DFT results

Compound  Symmetry  System  Functional  Result  observed
calcite-type FeBO3  R-3c, #167  -  r2SCAN+U  surface V_O formation energy 2.18 eV  -
Cd2ZnS3  Cmc21  (310) surface  r2SCAN+rVV10  γ_surf 0.56 J/m²  -
CuGaTeSe  I212121, #24  neutral v_Te, Te-rich chemical potentials  r2SCAN+rVV10  defect formation energy 2.54 eV  -
Ba3Te2O9  P63/mmc, #194  -  r2SCAN  theoretical density 6.28 g/cm³; energy relative to competing phases -13 meV atom⁻¹; atomisation energy per atom 4.74 eV atom⁻¹  -
β-Ga2O3  C2/m  -  the study of doping limits (r2SCAN+rVV10, against HSE06's band edges)  n-type pinning energy below the CBM -0.96 eV  -
GaTaO4(001) surface  C2/m, #12  -  the study of adsorption in HSE06 (starting from r2SCAN's structures)  ΔE_ads(OH) at the HSE06 level 2.08 eV  -
ZrCoGe  Pnma, #62  -  r2SCAN  elongation of the Wulff polyhedron 1.12; degree of flatness of the equilibrium particle shape 1.07; Wulff area ratio A_{hkl}/A_total for the dominant form 28 %; average surface energy of the equilibrium crystal shape 1.889 J/m²; formation energy E_f of 5 nm NPs -0.449 eV atom⁻¹; ECS sphericity 0.95  -
Zr15N16  P-1, #2  -  r2SCAN  formation energy per atom -1.91 eV atom⁻¹  -
MgBe2As2(0001) surface  P-3m1, #164  -  r2SCAN+rVV10  γ_surf 0.63 J/m²  -
CuAu-ordered In0.5Ga0.5Sb  -  Mg_In  the study of a defect (r2SCAN+rVV10, against HSE06's band edges)  E_form (mid-gap Fermi level, growth conditions favoring the defect) 0.39 eV  -
Rh2InGa  P4/mmm  (001) surface  PBEsol  work function φ 3.80 eV  -
skippenite (Bi2TeSe2)  R-3m, #166  -  HSE06+D3  calculated direct gap Eg^dir 1.04 eV; calculated band gap including spin-orbit coupling 0.11 eV; theoretical density 8.07 g/cm³; energy relative to competing phases 39 meV atom⁻¹  density = 7.94 g/cm³ (skippenite, calculated from X-ray cell); Bi2TeSe2 (alloy, R-3m): band gap = 0.25 eV (ARPES at 10-80 K)
TiVO3(11-20) surface  R3c, #161  -  r2SCAN  γ_surf 1.66 J/m²  -
MnPd8Te2  C2/m, #12  -  r2SCAN  theoretical density 10.43 g/cm³; energy relative to competing phases 21 meV atom⁻¹; atomisation energy per atom 4.01 eV atom⁻¹; N(EF) 0.39 per eV per atom  -
TmYPd(210) surface  Pnma, #62  -  r2SCAN  γ_surf 1.13 J/m²  -
SrYF5  C2/c, #15  -  HSE06  calculated direct gap Eg^dir 9.49 eV  -